First-principles data

| crystal | space group | system | theory | result | expt. |
|---|---|---|---|---|---|
| CoNi2Si6 (001) | No. 71 | d_slab = 5.7 Å | PBE | D(E) averaged from about 0.2 eV below to about 0.2 eV above E_F 0.525 states/eV per atom | - |
| HfSiSe (100) | No. 129 | d_slab = 7.1 Å | PBE | E_surf 1.60 J/m2 | - |
| HfZr2N3 | No. 12 | - | PBE | volume 12.0 Å3/atom | - |
| Mo3 Rb1 Te3 | No. 176 | substitutional potassium on the rubidium site, substitution level 1/4 | LDA | energy of substitution 0.06 eV | - |
| ZnSe | - | (10-10)-cut slab, t ≈ 14 Å, outermost Se atoms replaced with S | PBE | ionization energy 5.82 eV | - |
| In3Al2PAs4 (010) | No. 8 | d_slab = 8.4 Å | PBE | E_surf 0.55 J/m2 | - |
| Pb2SSe | No. 166 | - | HSE06 | calculated electronic band gap 0.90 eV | PbS0.5Se0.5 (alloy, Fm-3m): band gap = 0.33 eV (300 K) |
| GaP | - | Te-on-P substitution (TeP), 1/16 substitution | PBEsol | energy of substitution 1.53 eV | - |
| LiNiOS | P3m1 | neutral O vacancy, 36-atom cell, from the pure elements | PBEsol | defect formation energy 2.19 eV | - |
| monoclinic ZrO2 (010) | No. 14 | d_slab = 10.4 Å | PBEsol | ionization energy 3.61 eV | - |
| NiCuAl | No. 156 | neutral Cu vacancy (VCu), 27-atom simulation cell | PBE | average outward movement of the atoms coordinating the defect site -0.010 angstrom; displacement d_max of the most displaced host atom 0.019 angstrom | - |
| MgZnCl4 | - | Cu-on-Zn substitution (CuZn) in a sheet, 16.7% Cu doping | PBE | cell spin magnetic moment 1 Bohr magnetons; largest local magnetic moment (spin contribution) 0.529 Bohr magnetons | - |